HSE06 gives Cu2SeSO8 [Amm2, #38] a max. atomic spin moment ms of 0.816 μB.

AM05 predicts that BiFeO3 [R3c, #161] (at 5 GPa) has a max. atomic spin moment ms of 3.526 μB. Measurements on BiFeO3 (R3c) find an ordered moment of 3.9 μB (for Fe, give or take 0.2, including the spin that spreads onto neighbouring oxygen, at 5 K, by inelastic neutron scattering, on a single crystal).

BLYP gives NiWO4 [P2/c, #13] (+2% uniaxial strain along [100]) (remark: not the ground state) a max. atomic spin moment ms of 1.563 μB. Experimentally, unstrained NiWO4 (P2/c) has an ordered moment of 2.25 μB (single crystal, for Ni, single-crystal neutron diffraction).

PBE+U predicts that CaCr2F8 [I422, #97] has a max. atomic spin moment ms of 2.960 μB.

LDA gives Mn2OS [R-3m, #166] (spins alternating (10-11) planes) a max. atomic spin moment ms of 4.253 μB and a ΔE vs. FM start of -129.7 meV per Mn atom.

r2SCAN predicts that ZnV2O4 [I41/a] has a max. atomic spin moment ms of 1.850 μB. In experiments on ZnV2O4 (phase not stated), the ordered moment is 0.8 μB (for V, 4.2 K).

LDA gives Gd2O3 [P6/mmm, #191] a max. atomic spin moment ms of 6.904 μB.

MS2 gives NaMnH3 [Pm-3m, #221] (-1.5% biaxial strain in the (111) plane) (remark: not the ground state) a max. atomic spin moment ms of 3.957 μB.

PBE+U predicts that Gd3Y2Zn2 [P6_3/mmc, #194] has a max. atomic spin moment ms of 7.080 μB.

r2SCAN predicts that NaV3Fe2O8 [R3m, #160] has a max. atomic spin moment ms of 4.100 μB.

PBE+U predicts that Cr6ReO12 [R-3, #148] has a max. atomic spin moment ms of 3.030 μB.

PBE predicts that NaMnAs [P4/nmm, #129] (-2.4% biaxial strain in the (110) plane) has a max. atomic spin moment ms of 3.216 μB. Experimentally, unstrained NaMnAs (PbFCl type, P4/nmm) has an ordered moment of 4.01 μB (for Mn, extrapolated to 0 K).

PBE predicts that Y2Fe3SiGe4 [C2/c, #15] has a max. atomic spin moment ms of 0.000 μB.

r2SCAN predicts that GeV2O4 [I2_12_12_1, #24] has a max. atomic spin moment ms of 2.560 μB.

r2SCAN predicts that ScCrO3 [Pnma] has a max. atomic spin moment ms of 2.850 μB. In the lab, it shows an ordered moment of 2.7 μB (for Cr, 1.5 K, neutron powder diffraction).

PBE+U gives Sr2B2CrO7 [P-42_1m, #113] a max. atomic spin moment ms of 2.020 μB.

PBEsol predicts that Sr2CoVO6 [P4/mmm, #123] (at 4 GPa) (remark: doubtful) has a max. atomic spin moment ms of 1.503 μB.

r2SCAN predicts that Cu2NiInF7 [Imma, #74] has a max. atomic spin moment ms of 1.750 μB.

PBE gives CoNiO2 [P2/m, #10] (+0.8% biaxial strain in the (100) plane) a max. atomic spin moment ms of 2.410 μB, a strain energy Es of 0.741 meV/atom and an average in-plane stress (tensile positive) of 1.867 GPa.

PBE gives HfVSe4 [P4/mmm] a max. atomic spin moment ms of 1.869 μB.

PBE predicts that Zr9Fe2Sb4 [P4/mbm] has a max. atomic spin moment ms of 1.170 μB.

LDA (VWN) predicts that rutile-type MnF2 (remark: not the ground state) has a max. atomic spin moment ms of 4.473 μB. Experimentally, MnF2 (P42/mnm) has an ordered moment of 5 μB (rutile, for Mn).

PBEsol gives MnZnO2 [P3m1, #156] (spins alternating (0001) planes) a max. atomic spin moment ms of 4.319 μB and a ΔE vs. FM start of -3.04 meV per Mn atom.

SCAN gives Fe [Fm-3m, #225] (remark: doubtful) a max. atomic spin moment ms of 2.885 μB. In experiments on Fe (γ (fcc)), the ordered moment is 0.7 μB (for Fe, precipitates in fcc copper, 1.5-4.6 K, neutron diffraction).